Calculated properties

PBEsol predicts that SnSiO4 [Cmmm] (+4.5% shear strain between [001] and [010]) has a hole conductivity effective mass (directional harmonic mean) of 1.333 mₑ, a ΔE vs. the undeformed cell of 5.126 meV per atom and a tangential stress of 3.623 GPa.

PBE predicts that K3Cd2Cl7 [I4/mmm] has an electron effective mass of 0.44 mₑ.

PBEsol gives Mn3Fe5 [Cmm2] a DOS within ~0.2 eV of EF of 1.282 states/eV per atom, a spin polarization ratio near the Fermi energy of 44.86 % and a largest local spin magnetic moment μ_spin of 2.176 Bohr magnetons.

MACE-MPA-0 (machine-learned potential) gives FeSi-type CoGe a lowest zone-center optical phonon frequency (negative if imaginary) of 127.5 1/cm.

PBEsol predicts that Zr3NbC4 [Pm-3m] has a bulk elastic modulus of 256 GPa.

SevenNet-l3i5+D3(BJ) (machine-learned potential) predicts that In2AlAsSb2 [P3m1] (at 2 GPa) has a lowest zone-center optical phonon frequency (negative if imaginary) of 22.45 1/cm.

PBE+D3(BJ) gives WS2 [P6_3/mmc] a hole conductivity effective mass (directional harmonic mean) of 0.630 mₑ. Measurements on WS2 (single layer, P63/mmc) find a hole mass of 0.39 m_e (monolayer, film, 300 K, parabolic fit of ARPES bands).

CHGNet 0.3.0 (machine-learned potential) predicts that RhCu [P-6m2] (+2% biaxial strain in the (0001) plane) has a V/N of 13.5 Å3/atom.

PBEsol predicts that TiHf2TaO8 [P2] has a magnetic moment of 0.07 μB/atom.

rev-vdW-DF2 gives CaYAsS [P4/mmm] a C33 of 158.5 GPa and a C44 of 40.00 GPa.

PBE0@PBE gives InAlO3 [Imma] a computed bandgap energy of 4.10 eV.

SevenNet-l3i5 (machine-learned potential) predicts that CoRh2NiAl4 [I4mm] has a G_Hill of 52.26 GPa, a polycrystalline Young's modulus (Hill) of 142.8 GPa, a C11 of 263.8 GPa, a C12 of 109.6 GPa, a C13 of 156.7 GPa and a C33 of 223.2 GPa.